With r2SCAN, we obtain for Mo1 O4 Pb1 (No. 2) a V/N of 15.2 A^3/atom. In the lab, Mo1 O4 Pb1 (I41/a) shows a volume of 14.90 Å³/atom (diffraction).
With r2SCAN, we obtain for LaSn3Si3 (R-3) a net spin moment of 0.00 μB/atom.